Within WC, the (11-20) surface of wurtzite InP [P63mc] (8.4 Å film) is found to have a conduction band minimum below the vacuum level of 4.01 eV. Measurements on InP (F-43m) find an electron affinity of 4.4 eV (approximate value). Within optB88-vdW, a 2D slab of 6R-TaS₂ (N = 2 layers) (remark: doubtful) is found to have an electron work function of 6.17 eV. In experiments on TaS2 (P63/mmc), the work function is 5.6 eV. Within optB88-vdW, scheelite-type ZrGeO₄(001) (10.7 Å thick film) is found to have a calculated Eg of 3.50 eV. A neutral H interstitial defect (Hᵢ) in Mn₃MgLi₂O₈ [R3̄m] (28-atom host supercell) was studied in r²SCAN (remark: doubtful: the moment doesn't fit the electron count, so bands are partly filled on this k-mesh), where its net spin magnetic moment per cell equals 18.84 μ_B and its maximum site-projected spin moment equals 3.111 μ_B. P substituting for Se (site 2 of 3) in BiSb3Se3Te3 [Cm] (1 in 9) was studied in PBE+D3(BJ), where its lattice parameter a equals 7.184 Å, its b equals 4.135 Å, its c equals 19.47 Å, its ⟨d⟩ from the doped site to its 3 NNs equals 2.673 Å and its change in average atomic volume equals -1.694 %. Within PW91, Zr₂SiGe(010) [P2₁/m] (5.8 Å thick film) (remark: doubtful: it includes the strain energy of another functional's geometry) is found to have a surface energy σ of 1.65 J/m2. Cu₂BaSe₂ [I4/mmm] was studied in LDA, where its calculated largest Eg near the Fermi energy equals 0.401 eV and its calculated gap between the highest occupied and lowest unoccupied levels equals 0.401 eV. Experiment gives Cu2BaSe2 (Pnma) an optical gap of 1.8 eV (roughly, at room temperature, by optical transmission and diffuse reflectance, on a polycrystal). A (001) film of MgO (about 8 Å thick, with Cu for the outermost Mg) was studied in LDA, where its density of states within about 0.2 eV of the Fermi energy equals 0.501 states/eV per atom. Within RPBE, the (100) surface of HfCoNiSi2 [I-4m2] (7.4 Å film) (remark: doubtful: the average over energy may be far from the value at the Fermi level itself, and can even change the other way) is found to have a density of states within about 0.2 eV of the Fermi energy of 0.724 states/eV per atom. CrVSe₂ [P3̄m1] was studied in SevenNet-0 (machine-learned potential) (remark: not the ground state; without LO-TO splitting), where its highest optical phonon frequency at Γ equals 209 1/cm. Within GGA-PBEsol, the (110) surface of B2 CoGa [Pm-3m] (12.2 Å film) is found to have a density of states within about 0.2 eV of the Fermi energy of 0.611 states/eV per atom. Within GGA-PBEsol, bcc K(110) (14.8 Å thick film) is found to have a surface energy σ of 0.11 J/m2. As measured, K (Im-3m) has a mean surface energy of 0.12 J/m². MoTaV₂C₄(010) [C2/m] (6.0 Å thick film) was studied in vdW-DF-cx (remark: doubtful: it includes the strain energy of another functional's geometry), where its surface energy σ equals 3.49 J/m2. Within PBE0+D3(BJ), Zr₄SrBa₃O₁₂ [Im3̄m] is found to have a calculated Eg of 5.44 eV. Ga₃PAs₂ [P3m1] (+0.5% biaxial strain in the (0001) plane ({111} of the parent cubic lattice)) was studied in GGA-PBE, where its lattice parameter a equals 4.025 Å and its c equals 9.790 Å. Within GGA-PBEsol, a neutral O vacancy (site 1 of 4) in GeSiO4 [P21] (24-atom cell) is found to have a calculated largest Eg near the Fermi energy of 4.069 eV and a calculated gap between the highest occupied and lowest unoccupied levels of 4.069 eV. KRb₃Cs₂Br₆ [Cmmm] was studied in GGA-PBE, where its GH equals 6.52 GPa, its VRH Young's modulus equals 16.84 GPa, its ω_max(Γ) of the simulation cell equals 92.51 1/cm, its mixing energy relative to CsRbBr₂ and RbKBr₂ in the P4/mmm structure equals 6.129 meV atom⁻¹, its VRH Poisson's ratio equals 0.291 and its longitudinal sound speed in the polycrystalline material equals 2.425 km s⁻¹. HgCd₃Te₄(010) [Cm] (4.6 Å thick film) was studied in GGA-PBEsol, where its surface energy σ equals 0.19 J/m2. Within PET-OMAD-S (machine-learned potential), Al₂Mo₃Ti₃C₄ [P3m1] is found to have a ΔHf of -0.61 eV per atom. A 2D slab of 2H-PbI₂ (N = 3 layers) was studied in PBE+D3(BJ), where its ionization potential equals 6.16 eV. Within GGA-PBE, SnPbSr₆O₂ [P4/mmm] (remark: doubtful: it includes the strain energy of another functional's geometry) is found to have a ΔHf of -1.43 eV per atom. A 2D slab of WSeTe [Imm2] (N = 2 layers) was studied in optB86b-vdW, where its conduction band minimum below the vacuum level equals 3.87 eV. In₂PSb [Cm] was studied in GGA-PBEsol, where its volume equals 29.8 A^3/atom. Within HSE, HgCd₃Se₄ [Pm] is found to have a calculated Eg of 0.69 eV.